Computed values

We ran PBE on Ti<sub>2</sub>WC<sub>3</sub> (P-3m1, #164) and found that its D<sub>calc</sub> is 8.53 g/cm^3, its signed distance to the hull of all other phases (positive above) is 35 meV per atom, its E<sub>coh</sub> is 7.66 eV per atom and its density of states at the Fermi level is 0.30 per eV per atom. When Li<sub>7</sub>Si<sub>2</sub>B<sub>3</sub>O<sub>12</sub> (P-4, #81) is calculated with HSE06, the calculated band gap is 7.7 eV. When Ag<sub>2</sub>BaMnV<sub>2</sub>O<sub>8</sub> (P-3, #147) is calculated with r²SCAN+U, the enthalpy of formation is -2.1 eV per atom. When YNbSe<sub>2</sub>Br<sub>5</sub> (F222, #22) is calculated with r²SCAN+D4, the calculated min. direct gap is 1.51 eV. We ran LDA on Mg7Zr3As4Se6 (R-3m) and found that its D<sub>calc</sub> is 5.17 g/cm^3 and its density of states at the Fermi level is 0.30 per eV per atom. We ran HSE06 on CsTl2LaF6 (P-3m1) and found that its enthalpy of formation is -3.0 eV per atom. We ran r²SCAN+rVV10 on Rb2Be4SiAs2 (P2/m) and found that its bulk modulus K is 26 GPa. In the lab, Rb2Sn2O3 (R-3m) shows a volume of 23.07 Å³/atom (diffraction). We ran r²SCAN+rVV10 on Rb2Sn2O3 (I213) and found that its V/N is 22 Å3/atom. When SbH<sub>3</sub> (P2<sub>1</sub>3, #198) is calculated with r²SCAN+D4, the V/N is 18 Å3/atom. We ran r2SCAN on Ba<sub>2</sub>CdAs<sub>2</sub> (I4/mmm, #139) and found that its calculated min. direct gap is 0.75 eV. We ran r²SCAN+U on Cs<sub>2</sub>TlMoF<sub>6</sub> (Fm-3m, #225) and found that its enthalpy of formation is -2.8 eV per atom. When ErRuSn (Pnma, #62) is calculated with PBE, the D<sub>calc</sub> is 10.03 g/cm^3 and the density of states at the Fermi level is 0.76 per eV per atom. When Li2LaVN3 (C2/m) is calculated with r²SCAN+rVV10, the enthalpy of formation is -1.1 eV per atom. As measured, NiWO4 (P2/c) has an ordered moment of 2.25 μB (single crystal, for Ni, single-crystal neutron diffraction). When NiWO4 (P2/c) is calculated with r²SCAN+U, the highest magnetic moment on any atom is 1.71 μ_B and the J<sub>s</sub> is 0.00 T. We ran the free ion's multiplets on U<sub>2</sub>TaWN<sub>6</sub> (C2/m, #12) and found that its effective magnetic moment of the free f ion at 300 K is 3.7 μ_B. We ran PBEsol on Fe<sub>2</sub>Al<sub>2</sub>Si (I4/mmm, #139) and found that its enthalpy of formation is -0.4 eV per atom. When CsTaCl6 (F-43m) is calculated with rev-vdW-DF2, the net spin moment is 0.0 Bohr magnetons per atom. We ran PBE on CeRhGe<sub>2</sub> (Cmcm, #63) and found that its V/N is 20 Å3/atom. When SiN<sub>2</sub>H<sub>2</sub> (I-42d, #122) is calculated with r2SCAN, the V/N is 9 Å3/atom. We ran PBE on monoclinic Li<sub>2</sub>ZrO<sub>3</sub> (C2/c, #15) and found that its bulk modulus K is 99 GPa. We ran r²SCAN+rVV10 on YBiSe<sub>3</sub> (Pna2<sub>1</sub>, #33) and found that its D<sub>calc</sub> is 6.20 g/cm^3 and its E<sub>coh</sub> is 4.27 eV per atom. When ThTaN3 (Pm-3m) is calculated with r2SCAN, the net spin moment is 0.0 Bohr magnetons per atom. When CaCu<sub>2</sub>O<sub>4</sub> (I4<sub>1</sub>/a, #88) is calculated with r2SCAN, the enthalpy of formation is -1.5 eV per atom. Measurements on FeI2 (P-3m1) find a density of 5.3 g/cm³ and a cohesive energy of 2.47 eV per atom (heats of formation). When FeI<sub>2</sub> (P4<sub>2</sub>/nmc, #137) is calculated with r²SCAN+rVV10, the D<sub>calc</sub> is 4.76 g/cm^3, the signed distance to the hull of all other phases (positive above) is 61 meV per atom and the E<sub>coh</sub> is 2.90 eV per atom. We ran r2SCAN on Yb3BiN (Pm-3m) and found that its enthalpy of formation is -1.2 eV per atom. We ran r²SCAN+rVV10 on TlOBr (R-3m, #166) and found that its signed distance to the hull of all other phases (positive above) is 25 meV per atom. When Rb<sub>2</sub>AgAuCl<sub>6</sub> (C2/m, #12) is calculated with r²SCAN+rVV10, the net spin moment is 0.0 Bohr magnetons per atom. We ran r2SCAN on NaAl<sub>3</sub>V<sub>2</sub>O<sub>9</sub> (P-3, #147) and found that its enthalpy of formation is -2.9 eV per atom. We ran r2SCAN on Sr<sub>3</sub>Mg<sub>4</sub>Hg<sub>2</sub>Ge<sub>6</sub> (I4/mmm, #139) and found that its D<sub>calc</sub> is 5.58 g/cm^3, its signed distance to the hull of all other phases (positive above) is 50 meV per atom, its E<sub>coh</sub> is 2.87 eV per atom and its density of states at the Fermi level is 0.23 per eV per atom. We ran r²SCAN0 on trigonal Li<sub>2</sub>ZrF<sub>6</sub> and found that its enthalpy of formation is -3.8 eV per atom. When BaGdI<sub>5</sub> (C2/c, #15) is calculated with r²SCAN+rVV10, the V/N is 46 Å3/atom. When Y3Al5C6 (P3m1) is calculated with r²SCAN+D3, the net spin moment is 0.0 Bohr magnetons per atom.